Calculated properties

At the PBE+SOC level, antifluorite Li2Se shows a hole mass (harmonic mean over directions) of 0.562 m_e.
According to PET-OMAD-S (machine-learned potential), Li2AgSn (space group F-43m) has a volume of 17.0 Å³/atom. In experiments on Li2AgSn (F-43m), the volume is 17.58 Å³/atom (diffraction).